{"formula": "Sr2ScTaO6", "sg": "Pmm2", "xc": "MACE-MPA-0 (machine-learned potential)", "lowest optical phonon at the zone centre (negative if imaginary) [cm⁻¹]": -56.15}
{"formula": "Nb₃Ti₂N₅", "sg": "P6̄m2, no. 187", "xc": "r²SCAN+rVV10", "density of states within about 0.2 eV of the Fermi level [states/eV per atom]": 0.462}
{"formula": "PtRu₉", "sg": "P6̄m2, no. 187", "xc": "SCAN", "density of states within about 0.2 eV of the Fermi level [states/eV per atom]": 0.816}
{"formula": "AlIrRuTi", "sg": "P4mm, no. 99", "case": "+1.5% uniaxial strain along [001]", "xc": "PBEsol", "lattice constant a [Å]": 3.030, "lattice constant c [Å]": 6.068, "density [g/cm³]": 10.97, "mean distance to the nearest neighbour [Å]": 2.607, "shortest distance from Ir to its first shell of neighbours [Å]": 2.637, "longest distance from Ir to its first shell of neighbours [Å]": 3.039}
{"formula": "hexagonal diamond Si", "experimental value": "highest zone-centre phonon = 516 cm⁻¹ (4-layer polytype, powder, Raman at room temperature)", "xc": "spline MEAM (force field)", "remark": "without LO-TO splitting", "highest zone-center phonon [cm⁻¹]": 505}
{"formula": "NiIr₄Si₁₀", "sg": "I4/m, no. 87", "xc": "MACE-MPA-0 (machine-learned potential)", "bulk modulus [GPa]": 181}
{"formula": "Sn₄Cu₉Ag₃", "sg": "Pm, no. 6", "case": "+1.5% uniaxial strain along [001]", "xc": "PBE", "lattice constant a [Å]": 5.746, "lattice constant b [Å]": 4.425, "lattice constant c [Å]": 10.05, "density [g/cm³]": 8.906, "mean distance to the nearest neighbour [Å]": 2.685, "shortest distance from Sn to its first shell of neighbours [Å]": 2.701}
{"formula": "Pt3Ta2Se8", "sg": "Pbam", "case": "-3% biaxial strain in the (001) plane, other dimensions held", "xc": "PBEsol", "energy relative to the unstrained cell [meV/atom]": 10.20, "mean in-plane stress, positive in tension [GPa]": -2.608}
{"formula": "PdCd₂", "sg": "I4/mmm, no. 139", "xc": "rev-vdW-DF2", "remark": "without LO-TO splitting", "highest zone-center phonon [cm⁻¹]": 142}
{"formula": "Al₂Cu₂Ti₃", "sg": "I4mm, no. 107", "case": "-1.5% biaxial strain in the (001) plane", "xc": "PBEsol", "volume [Å³ per atom]": 14.4}
{"formula": "MoGe2", "sg": "Pnma", "case": "+2.4% uniaxial strain along [100]", "experimental value": "unstrained MoGe2 (Pnma): volume = 15.65 Å³/atom (diffraction)", "xc": "PBEsol", "volume [Å³ per atom]": 15.7}
{"formula": "MgAg5P", "sg": "P4/mmm", "xc": "PET-OMat-S (machine-learned potential)", "volume [Å³ per atom]": 18.5}
{"formula": "TiSiO₄", "sg": "Cmmm, no. 65", "xc": "SCAN", "calculated smallest direct gap [eV]": 1.447}
{"formula": "2H-SiC", "sg": "P63mc", "case": "-1.5% uniaxial strain along [11-20], other dimensions held", "experimental value": "unstrained SiC (3-layer polytype, F-43m): highest zone-centre phonon = 795 cm⁻¹ (Raman)", "xc": "GFN1-xTB (tight binding)", "remark": "without LO-TO splitting", "highest zone-center phonon [cm⁻¹]": 723}
{"formula": "As₃Sb", "sg": "Pm, no. 6", "xc": "PBEsol", "shortest distance from Sb to its first shell of neighbours [Å]": 2.714, "longest distance from Sb to its first shell of neighbours [Å]": 3.031}
{"formula": "GeBi₂Te₄", "case": "two-dimensional (2D) nanosheet", "xc": "PBE", "electron affinity [eV]": 4.25}